Calculated properties

SevenNet-0 (machine-learned potential) gives triclinic Lu2ScAgO6 (lutetium scandium silver oxide) in P-1, No. 2 an isotropic shear modulus μ (Hill approximation) of 62.88 GPa, a Hill-averaged Young's modulus of 163.4 GPa, a ν (Hill average) of 0.300, a longitudinal acoustic velocity (polycrystalline average) of 5.264 km/s, a speed of sound (shear waves, polycrystal) of 2.816 km/s and an elastic-constant Debye temperature T_D of 403.1 K.
DFT-PBEsol predicts that trigonal Li14Mn2O9 (lithium manganese oxide) in P-3, No. 147 has a net magnetization of 0.4 μB/atom.
PBE+U predicts that orthorhombic CaInNiO4 (calcium indium nickel oxide) in P212121, No. 19 has an E_form of -1.8 eV per atom.
DFT-PBEsol gives ScGa2AlN4 in Pm (+2.25% shear strain between [100] and [010]) a computed minimum direct energy gap of 2.727 eV.
PET-OMAD-S (machine-learned potential) predicts that monoclinic Pb3Hg2Sn3S8 (lead mercury tin sulfide) in Cm, No. 8 has a V/N of 24 Å³ per atom.
GW (G0W0@PBEsol) predicts that 2H delafossite copper gallium oxide (under uniaxial strain of +2% in the [0001] direction) has a computed minimum direct energy gap of 2.809 eV. When unstrained CuGaO2 (Pna21) is measured, the band gap is 1.47 eV (powder, diffuse reflectance absorption edge).
DFT-PBEsol predicts that ScInTe2 in P-3m1 has a bulk modulus B_0 of 37 GPa.
DFT-PBEsol gives KYS2 in R-3m a hole effective mass m_h* harmonically averaged over directions of 0.539 m₀, an isotropic shear modulus μ (Hill approximation) of 30.00 GPa, a Hill-averaged Young's modulus of 74.17 GPa, an elastic tensor component C11 of 96.49 GPa and an elastic tensor component C12 of 25.86 GPa.
DFT-PBEsol gives hexagonal PbBa2Br3I3 in P-62c, No. 190 a relative energy vs. P-62m ordering of -0.825 meV atom⁻¹.
hybrid DFT (HSE06) gives cubic Pb3GeO in Pm-3m, No. 221 (remark: doubtful) a density of states within about 0.2 eV of the Fermi energy of 0.227 states/eV per atom.
r2SCAN+SOC predicts that trigonal TiNbInC (titanium niobium indium carbide) in P-3m1, No. 164 has a density of states within about 0.2 eV of the Fermi energy of 0.319 states/eV per atom.
DFT-PBEsol predicts that rhombohedral intermetallic Cu3Bi in R-3m, No. 166 has a density of states within about 0.4 eV of the Fermi energy of 0.331 states/eV per atom and an energy per atom referenced to the P63/mmc structure of -27.42 meV atom⁻¹.
hybrid DFT (HSE06) predicts that rhombohedral Sb6MoO12 in R-3, No. 148 has a V/N of 17 Å³ per atom.
DFT (r2SCAN) gives rhombohedral NiCoGe2Si2 in R3m, No. 160 (+3% biaxial strain in (0001), no Poisson relaxation) (remark: doubtful) an energy relative to the unstrained structure of 25.04 meV atom⁻¹.
DFT (r2SCAN) gives monoclinic Co4Pt4Si3Ge in Pm, No. 6 a unit-cell parameter a of 5.294 Å, a unit cell dimension b of 3.848 Å, a unit cell dimension c of 7.598 Å, a crystal density of 12.58 g/cm³, a mean distance to the closest neighbouring atom of 2.383 Å and a conventional-cell β of 90.58 °.
WC gives cubic FeYSrBaO6 in F-43m, No. 216 (remark: doubtful: the gap is so narrow that the bands may be inverted) a hole effective mass m_h* harmonically averaged over directions of 1.325 m₀.
PET-OMat-S (machine-learned potential) gives tetragonal AlGaPd2Co2Ti2 in P-4m2, No. 115 (remark: without LO-TO splitting) a top zone-centre optical mode of 298 cm-1.
rev-vdW-DF2 predicts that monoclinic TiZrSe2S2 in P2/m, No. 10 has a density of states within about 0.2 eV of the Fermi energy of 0.133 states/eV per atom.
DFT-PBEsol predicts that Hf3Zr3Ru4Ir2 in P4/mmm has an E_form of -0.7 eV per atom.
DFT-PBEsol gives tetragonal Ca2CoOsO6 (calcium cobalt osmium oxide) in I4/m, No. 87 a lowest q = 0 optical phonon frequency ν_opt (minus sign if imaginary) of -121.0 cm-1.
MACE-MPA-0+D3(BJ) (machine-learned potential) predicts that trigonal bismuth sulfobromide in P3m1, No. 156 has a V/N of 30 Å³ per atom. Measurements on BiSBr (Pnma) find a volume of 26.00 Å³/atom (diffraction).
DFT (LDA) gives FeRhAl2 in P4/mmm (on the lattice of FeCoAl2) a net magnetization of 0.1 μB/atom.
DFT-PBEsol predicts that PbHg4S2Se3 in Imm2 has a V/N of 29 Å³ per atom.
DFT-PBEsol gives tetragonal intermetallic Pt4Pd4Ga in I4/mmm, No. 139 a bulk modulus B_0 of 236 GPa.
RPA@r2SCAN gives orthorhombic intermetallic Ag3Sn in Imm2, No. 44 an energy per atom referenced to the Pmmn structure of 40.09 meV atom⁻¹.
SevenNet-0 (machine-learned potential) predicts that Au2SO3 in P21/c (remark: doubtful: it relaxed to a cell whose proportions differ from the given one's by over 8%) has a V/N of 20 Å³ per atom.
r2SCAN50 predicts that C24H20Si in P-421c has a computed VBM–CBM gap of 7.5 eV.
HSE12s predicts that wurtzite zinc telluride (under uniaxial strain of +2% in the [11-20] direction, other dimensions fixed) has an average electron effective mass of 0.12 m₀. In experiments on unstrained ZnTe (F-43m), the electron mass is 0.13 m_e.
DFT (r2SCAN) gives Ru2NiSn in P4/mmm an E_form of 0.1 eV per atom.
PBEsol+DMFT gives tetragonal Hf4CrN4 (hafnium chromium nitride) in I4/m, No. 87 (with the lattice vectors of Hf4TiN4) a largest paramagnetic-state d-shell local moment at long times of 1.046 μB, a highest instantaneous on-site magnetic moment of the d electrons of 2.245 μB and a mass enhancement m*/m of 1.947.
BLYP gives trigonal TiRu2MoN4 (titanium ruthenium molybdenum nitride) in P-3m1, No. 164 (P = 6 GPa) a density of states within about 0.2 eV of the Fermi energy of 0.808 states/eV per atom.
PET-OMat-S (machine-learned potential) predicts that monoclinic Bi4Zn2Sr2CaBa in Cm, No. 8 (under biaxial strain of +3% in the (001) plane) has a V/N of 36 Å³ per atom.